Simulation summary

Br1 Cs2 I5 Sn1 [#107] (biaxially strained by -1.2% in the (001) plane) was studied in DFT (PBEsol), where its mean atomic volume equals 41.4 Å³ per atom. Na2 Nb1 O6 Ta1 [#83] was studied in MACE-MPA-0 (machine-learned potential) (remark: without LO-TO splitting), where its highest-frequency Γ mode without LO–TO splitting equals 880 cm^-1. Within rev-vdW-DF2, P2 Si1 Zn1 [#160] is found to have an E_f of -0.20 eV per atom. When P2 Si1 Zn1 (I-42d) is measured, the formation enthalpy is -0.321 eV/atom. Within PET-OMat-S (machine-learned potential), ordered Sn0.25Ge0.75O2 [#65] is found to have a mean atomic volume of 10.5 Å³ per atom. Within r2SCAN meta-GGA, ordered NiGe0.5Si0.5 [#11] (biaxially strained by +1% in the (001) plane) is found to have a DOS near E_F (about ±0.4 eV) of 0.261 states/eV per atom. Within DFT (PBE), ordered Ge0.5Si0.5O2 [#5] is found to have a mean distance d_avg of the 4 nearest atoms from the Ge site of 1.751 Å. Within r2SCAN meta-GGA, a nanosheet of Cr1 Ga1 I2 S2 (remark: doubtful) is found to have a CBM depth below vacuum of 5.08 eV. Cd1 Mg6 O8 Zn1 [#123] (-2% uniaxial strain parallel to [001]) was studied in DFT (PBEsol), where its lattice parameter a equals 4.351 Å, its cell parameter along the c axis equals 8.409 Å, its D_calc equals 4.712 g/cm3, its mean NN distance equals 2.071 Å, its shortest O nearest-neighbour distance equals 1.977 Å and its distance from oxygen to the furthest atom in its first coordination sphere equals 2.227 Å. Within r2SCAN meta-GGA, Na3NbS4 [P-43m] is found to have an E_f of -1.28 eV per atom. Within EAM (force field), Al11 Ti3 W2 [#99] (-1.6% uniaxial strain parallel to [110]) is found to have a mean atomic volume of 16.9 Å³ per atom. InAlS3 [C2/m] was studied in DFT (PBE), where its mean atomic volume equals 21.4 Å³ per atom. Br5 Cd1 Cs3 [#140] was studied in SevenNet-0 (machine-learned potential), where its mean atomic volume equals 43.7 Å³ per atom. Experimentally, Br5 Cd1 Cs3 (I4/mcm) has a volume of 40.29 Å³/atom (diffraction).